formula  space group  method  bulk modulus [GPa]  measured
Ta2AlC  R3m  SevenNet-l3i5 (machine-learned potential)  178  Ta2AlC (P63/mmc): bulk modulus 251 GPa (by compression in a diamond-anvil cell)
Pd8ZnIn2  C2/m  PET-OMat-S (machine-learned potential)  137  -
ZrPt6Ag  P4/mmm  PET-OMat-S (machine-learned potential)  202  -
RbAlS2  C2/c  PET-MAD-S 1.6+D3(BJ) (machine-learned potential)  20  -
MgHgTe2  P3m1  PET-MAD-S 1.6 (machine-learned potential)  37  -
W2Cu5Pt7Ni2  I-42m  MACE-MPA-0 (machine-learned potential)  224  -
LaYMo2N6  Pm  PET-OMAD-S (machine-learned potential)  105  -
CsKIn2F6  R3  vdW-DF  30  -